First-principles data

Crystal  Symmetry  Case  Theory  Remark  Result  observed
ZrSi3O8  P2/m  -  PW91  -  theoretical electronic band gap 1.31 eV  -
BN  Fmm2  -  PBE0@PBE  -  theoretical electronic band gap 5.41 eV  BN (hexagonal, P63/mmc): band gap = 6.4 eV (approximate)
Fe5Pt2Ni3  P4/mmm  -  WC  -  net magnetic moment μ 1.60 μB per atom  -
α-cristobalite GeO2  P41212  -0.8% biaxial strain in the (110) plane  PBE+D3(BJ)  -  volume per atom 14.2 Å^3/atom  unstrained GeO2 (P42/mnm): volume = 9.26 Å³/atom (diffraction)
monoclinic Ga3AlSb4  Cm, no. 8  -  PBEsol  doubtful: the gap is so narrow that the bands may be inverted  harmonic mean of the directional hole effective masses 0.045 m_e  -
TaMoS2Te2  P3m1  -  optB88-vdW  -  density of states N(E) averaged over approximately EF ± 0.2 eV 0.594 states/eV per atom  -
monoclinic NaAu7O4  C2/m, no. 12  -  PBEsol  -  volume per atom 17.4 Å^3/atom  -
Ba4ZrSnO8  C2/m  -  rigid-ion Morse (force field)  without LO-TO splitting  top zone-centre optical mode 886 cm^-1  -
In3AlO6  Cm  -  PBE  -  volume per atom 12.7 Å^3/atom  -
orthorhombic Ta2VSi6  C222, no. 21  -  LDA  -  theoretical electronic band gap 0.00 eV  -
La2NiO4  Fmmm  -  vdW-DF-cx  -  volume per atom 13.1 Å^3/atom  La2NiO4 (Cmce): volume = 13.39 Å³/atom (diffraction)
trigonal SiGe  P3m1, no. 156  -  PBE  -  wavenumber of the lowest-lying optical phonon at the Brillouin zone centre (negative if imaginary) 70.46 cm^-1  -